Simulation summary

Cu3In (Pm-3m) by HSEsol => lowest zone-centre optic mode frequency (negative when imaginary) 117.7 cm^-1
ordered In0.5Al0.5N (P3m1), under 6 GPa by DFT (r2SCAN) => calculated direct band gap 1.473 eV [measured: In0.5Al0.5N (alloy, wurtzite, P63mc): optical gap 2.56 eV (film, sputtered on sapphire, degenerate n-type 10^20-10^21 cm-3, Burstein-Moss shifted)]
ZrNi4Ga (F-43m) by hybrid DFT (HSE06) => atomic volume 12.7 Å³ per atom
Zr3Sn (Pm-3m) by hybrid DFT (HSE06) => atomic volume 22.2 Å³ per atom [measured: Zr3Sn (Pm-3n): volume 22.31 Å³/atom (diffraction)]
Zn6MgS6Se (R3m) by DFT (r2SCAN) => ρ 3.992 g/cm^3, average nearest-neighbor distance 2.344 Å, unit-cell parameter a 3.863 Å, unit-cell parameter c 66.42 Å, mean distance between the magnesium site and the 4 closest atoms 2.444 Å
ZnO (F-43m), uniaxial strain ε = -2.4% along [110] by optB86b-vdW => lowest zone-centre optic mode frequency (negative when imaginary) 374.9 cm^-1
Ba2AlBiO6 (Fm-3m) by MACE-MPA-0 (machine-learned potential) => Voigt–Reuss–Hill shear modulus 68.08 GPa, E_VRH 172.2 GPa, Poisson's ratio from the Hill-averaged bulk and shear moduli 0.265, longitudinal sound speed in the polycrystalline material 5.456 km/s, polycrystalline transverse sound velocity 3.087 km/s, Debye characteristic temperature from elastic data 423.1 K
Mo2WAl9 (Fmmm) by DFT (PBEsol) => atomic volume 14.9 Å³ per atom
AlGa2 (Fd-3m) by r2SCAN+D3(BJ) => calculated Eg 0.00 eV
Zr4RhGe (I422) by hybrid DFT (HSE06) => calculated Eg 0.00 eV
Fr2TlInI6 (Fm-3m) by PBEsol+D3(BJ)-ATM+SOC => hole effective mass (harmonic mean over directions) 0.400 m₀, Voigt–Reuss–Hill shear modulus 6.91 GPa, E_VRH 18.48 GPa, elastic modulus C11 40.36 GPa, elastic modulus C12 8.27 GPa
PbCdSe2 (P-4m2) by PET-OMat-S (machine-learned potential) => atomic volume 34.9 Å³ per atom
Ta4W (R-3m), -1.5% uniaxial strain along [11-20] by DFT (r2SCAN) => unit-cell parameter a 4.632 Å, unit-cell parameter c 14.27 Å, ρ 17.25 g/cm^3, average nearest-neighbor distance 2.782 Å, shortest Ta nearest-neighbour distance 2.767 Å, longest Ta bond length in the first coordination shell 3.277 Å
Sr2NiSi3 (Pmm2) by hybrid DFT (HSE06) => E_f -0.49 eV per atom
Nb3MoSi2Ge2 (Pmm2) by hybrid DFT (HSE06) => near-Fermi-level density of states (DOS, window half-width ≈ 0.2 eV) 0.335 states/eV per atom
InGaAs2 (P4/nmm) by PET-OMAD-S (machine-learned potential) => E_f -0.01 eV per atom